Within HSE06 hybrid DFT, Ga2Si2O7 [C2/m] is found to have a calculated band gap of 5.74 eV.
Zr2NiAl3 [R-3m] was studied in DFT (PBEsol), where its volume equals 16.3 Å³ per atom.
LiNbO3-type magnesium metastannate was studied in r2SCAN meta-GGA, where its formation energy equals -2.32 eV per atom.
Within r2SCAN meta-GGA, a (10-1) slab of MnNiSi2 [P21] is found to have a work function of 5.00 eV.
Within r2SCAN meta-GGA, BaSrCeHfO6 [P-1] is found to have a volume of 15.4 Å³ per atom.
Measurements on TiRu (Pm-3m) find a band gap of 0 eV (B2, a metal, no gap). B2 TiRu was studied in r2SCAN meta-GGA, where its calculated band gap equals 0.00 eV.
TaCoNi2 [Amm2] was studied in the RPA on formation and cohesion (on r²SCAN's orbitals), where its cohesive energy by the RPA equals 5.45 eV per atom.
A (11-20) slab of LiFe2Rh3O8 [R3m] was studied in r²SCAN+U, where its surface energy equals 1.63 J/m².
A (11-20) slab of Hg5Te4Se [R3m] was studied in r²SCAN+rVV10, where its ionization potential equals 5.11 eV.
YFeW2O8 [P-1] was studied in r²SCAN+U, where its volume equals 11.8 Å³ per atom.
Mo3Ir [Pm-3n] was studied in DFT-LDA, where its shear modulus equals 119 GPa and its Young's modulus equals 317 GPa.
BiGaSe3 [P21/m] was studied in derived from G0W0 from HSE06, where its widening of HSE06's gap by G0W0 equals 0.30 eV.
A (011) slab of ZrFe6Ga6 [Immm] was studied in r2SCAN meta-GGA, where its surface energy equals 1.92 J/m².
SrAs2S4 [P1] was studied in r2SCAN meta-GGA, where its formation energy equals -0.79 eV per atom.
Within DFT (PBEsol), tantalum monoxide [Pm-3m] is found to have a shear modulus of 179.8 GPa and a Young's modulus of 446 GPa.
Measurements on Cl (Cmce) find a volume of 29.05 Å³/atom (diffraction). chlorine [Cmce] was studied in rev-vdW-DF2, where its volume equals 25.8 Å³ per atom.